Simulation summary

[HSE06@PBE] tungsten(IV) telluride (WTe₂), ultrathin sheet (remark: doubtful: the step to a band edge, which was taken from another method's bands, may not hold here): calculated energy band gap = 1.60 eV
[DFT-r2SCAN] rock-salt ZrN in Fm-3m: cell volume per atom = 12.1 A^3/atom; vs lab value: volume 11.99 Å³/atom (diffraction)
[PET-OMat-S (machine-learned potential)] Ge3N4 in P31c, +1% biaxial strain in the (0001) plane: cell volume per atom = 13.0 A^3/atom
[DFT-PBE] Mg2GeO4 in P-3m1, +1% biaxial strain in the (0001) plane: E(ε) − E(0) = 1.220 meV/atom, mean in-plane stress (negative in compression) = 2.027 GPa